Calculated properties

Compound; Symmetry; Case; observed; Theory; Remark; Result
C16H4Br4N4; P-1; -; -; HSEsol; -; calculated E_g^dir 2.283 eV
Y2HfZrRh12; I4/mmm; -; -; PET-OMat-S (machine-learned potential); -; "C44 112.6 GPa; Voigt-Reuss-Hill Poisson ratio ν_VRH 0.289; longitudinal wave speed c_L in a polycrystal 5.077 km/s; v_t (polycrystal) 2.764 km/s; θ_D from elastic constants 364.9 K"
Os4Ni5; I4/mmm; -; -; hybrid DFT (HSE06); -; DOS near E_F (about ±0.2 eV) 0.735 states/eV per atom
Co2PdNi6; C2/m; -; -; hybrid DFT (HSE06); doubtful: the cell isn't fully relaxed; average volume per atom 11.9 A^3/atom
ordered Rb2Al2.5In0.5; Imm2; -1% biaxial strain in the (001) plane; -; PBEsol+D3; -; DOS near E_F (about ±0.2 eV) 0.096 states/eV per atom
FeCo3Pd3; Cm; -; -; hybrid DFT (HSE06); doubtful: it includes the strain energy of another functional's geometry; ΔE_f -0.22 eV per atom
Hf2Sn; I4/mmm; -1.5% biaxial strain in the (001) plane; -; DFT (PBEsol); doubtful: the average over energy may be far from the value at the Fermi level itself, and can even change the other way; DOS near E_F (about ±0.2 eV) 0.520 states/eV per atom
Zn2Ti2SnO8; C2/m; -; -; DFT (PBEsol); doubtful; hole eff. mass (directional harmonic avg.) 1.679 m0
CaSbO3; R-3; -; -; rev-vdW-DF2; -; average volume per atom 14.3 A^3/atom
TaWMo4CuIr; Pmm2; +1% biaxial strain in the (010) plane; -; DFT (r2SCAN); -; "lattice parameter a 4.980 Å; cell length b 4.922 Å; c-axis length 5.076 Å; crystallographic density D_x 13.40 g/cm³; ⟨d_NN⟩ 2.548 Å; smallest first-neighbour distance of copper 2.755 Å"
Ca2TiS2Se2; I4/mmm; -; -; OFR2; -; DOS near E_F (about ±0.2 eV) 0.191 states/eV per atom
Fe4PtPdNi2; Cmmm; -; -; EAM (force field); -; "G_VRH 36.45 GPa; VRH Young's modulus 100.8 GPa; Voigt-Reuss-Hill Poisson ratio ν_VRH 0.383; longitudinal wave speed c_L in a polycrystal 4.179 km/s; v_t (polycrystal) 1.819 km/s; θ_D from elastic constants 266.4 K"
ordered HgSe0.75Te0.25; R3m; -; -; DFT (r2SCAN); -; "lattice parameter a 4.449 Å; c-axis length 43.58 Å; crystallographic density D_x 7.780 g/cm³; ⟨d_NN⟩ 2.697 Å; smallest first-neighbour distance of mercury 2.662 Å; longest Hg–neighbour distance in the first coordination sphere 2.840 Å"
TiPtO4; Immm; -; -; DFT (r2SCAN); doubtful: it includes the strain energy of another functional's geometry; total-energy difference E − E(ordered P2/m) 9.867 meV atom⁻¹
TiSi2O6; C2; -; -; DFT (LDA); doubtful; average electron effective mass 6.92 m0
LaZr2Pb; Cmcm; -; -; DFT (r2SCAN); -; "crystallographic density D_x 7.649 g/cm³; ⟨d_NN⟩ 3.203 Å; lattice parameter a 4.532 Å; cell length b 22.27 Å; c-axis length 4.548 Å; average distance from the Pb site to its 9 nearest neighbors 3.307 Å"
Nb2V2CN3; Cmmm; -; -; DFT (PBEsol); -; average volume per atom 9.7 A^3/atom
In4Al3As4Sb3; R3m; -; -; DFT (PBEsol); -; average volume per atom 28.6 A^3/atom
InGeP; P3m1; -1.5% biaxial strain in the (0001) plane; -; PBEsol+D3(BJ); -; calculated band gap 0.28 eV
PdNi2B; Cmcm; -1% biaxial strain in the (001) plane; -; WC; -; DOS near E_F (about ±0.2 eV) 0.626 states/eV per atom
CaSn2Te3; P-3m1; -1% biaxial strain in the (0001) plane; -; DFT (LDA); -; average electron effective mass 0.15 m0
PbCd2STe2; Imm2; -; -; PET-OMat-S (machine-learned potential); -; ΔE_f -0.41 eV per atom
SiO2; P21/c; -0.75% biaxial strain in the (100) plane; unstrained SiO2 (P42/mnm): optical gap 8.75 eV (single crystal, 290 K, optical absorption threshold); hybrid DFT (HSE06); -; "calculated E_g^dir 7.421 eV; hole eff. mass (directional harmonic avg.) 2.823 m0"
URuGa5; P4/mmm; +3.6% shear strain between [110] and [001]; -; PET-OMat-S (machine-learned potential); not the ground state; "ΔE vs. the undeformed cell 5.821 meV atom⁻¹; shearing stress (τ) 2.850 GPa"